Calculated properties

With G0W0@r²SCAN, we obtain for O₆RbScSe₂ [P6₃mc] (on the r2SCAN structure) a calculated band gap of 7.3 eV. Measurements on O6RbScSe2 (P63mc) find an optical gap of 4.9 eV (298 K, UV-vis diffuse reflectance).
With DFT (PBEsol), we obtain for Ba₂Cu₃NaS₅ [C2/m] a calculated band gap of 0.3 eV.
Calculations on hexagonal perovskite Ba₅O₁₅Ta₄ with revTPSS yield a calculated band gap of 3.1 eV. In the lab, it shows a band gap of 3.98 eV (powder, UV-vis diffuse reflectance).
With rev-vdW-DF2, we obtain for CuHgO₆Se₂ [P2₁/c] a calculated band gap of 0.8 eV.
Calculations on cubic barium fluoride with revPBE+D3 yield a calculated band gap of 7.0 eV. Experimentally, it has a band gap of 10.5 eV.
Calculations on rhombohedral BiFeO3 [R3c] with hybrid DFT (HSE06) yield a calculated band gap of 3.5 eV.
With B3LYP, we obtain for CdNa₂S₄Sn [C2] a calculated band gap of 3.2 eV.
Calculations on Bi₂CaMg₂ [P-3m1] with PBE0 yield a calculated band gap of 1.6 eV.
Calculations on pyrite-type nickel disulfide [Pa-3] with revTPSS yield a calculated band gap of 0.0 eV. In experiments on it, the band gap is 0.27 eV.
Calculations on rock-salt zirconium carbide with HSE06+D3 yield a calculated band gap of 0.0 eV.
Calculations on FeAl₂O₄ (iron aluminate) [Fd-3m] with revTPSS yield a calculated band gap of 0.4 eV.
Calculations on montebrasite (AlHLiO₅P) with revPBE+D3 yield a calculated band gap of 6.1 eV.
Calculations on monoclinic sodium hexafluoroaluminate with DFT (LDA) yield a calculated band gap of 7.1 eV.
With G0W0@r²SCAN, we obtain for gamma-silicon nitride [Fd-3m] (on the r2SCAN structure) a calculated band gap of 5.5 eV. In experiments on it, the band gap is 4.8 eV (c (cubic)).
Calculations on orthorhombic lithium gallium selenide with revPBE+D3 yield a calculated band gap of 2.4 eV. Experimentally, it has a band gap of 3.66 eV (at 80 K, from the optical absorption edge, on a single crystal).
With r²SCAN+rVV10, we obtain for Li₂GeO₃ (lithium metagermanate) [Cmc2₁] a calculated band gap of 4.5 eV. In experiments on Li2GeO3 (Cmc21), the optical gap is 6.0 eV.